Calculations on CaCuBi (space group Pnma) with DFT-PBEsol yield a bulk modulus B of 55 GPa. With DFT-r2SCAN, we obtain for Sn₂Ge₂SSe₃ (space group I4/mmm) (under 4 GPa) a lattice parameter a of 5.655 Å, a length of lattice vector c of 11.36 Å, a theoretical density of 5.955 g/cm3 and a ⟨dNN⟩ of 2.807 Å. Calculations on TaMo3Se6Te2 (space group P-6m2) with HSE06+D3(BJ) (remark: doubtful: it includes the strain energy of another functional's geometry) yield a formation energy of -0.60 eV per atom. Calculations on Ta₅WMn₄ (space group P4/mmm) with SevenNet-l3i5 (machine-learned potential) yield a bulk modulus B of 259 GPa. With r2SCAN-L, we obtain for tetragonal yttrium disilicide (ε_biax = +1.2% in the (001) plane) a V/N of 19.2 Å³ per atom. Measurements on unstrained YSi2 (P6/mmm) find a volume of 17.53 Å³/atom (diffraction). Calculations on TaB (space group Cmcm) (-0.5% biaxial strain in the (001) plane) with DFT-r2SCAN yield a V/N of 11.2 Å³ per atom. Experimentally, unstrained TaB (Cmcm) has a volume of 11.21 Å³/atom (diffraction). Calculations on Mn₄Al₄Si₃Ge (space group I4mm) (in the ferromagnetic phase) with DFT-r2SCAN (remark: doubtful) yield a formation energy of -0.26 eV per atom. With PBEsol+DMFT, we obtain for Ruddlesden–Popper bilayer strontium ruthenate (space group I4/mmm) (ε_biax = -1% in the (110) plane) a highest long-lived on-site d-electron moment in the paramagnetic (PM) phase of 1.194 Bohr magnetons, a largest unscreened (instantaneous) d-shell local moment of 1.831 Bohr magnetons and a quasiparticle mass renormalisation of 2.618.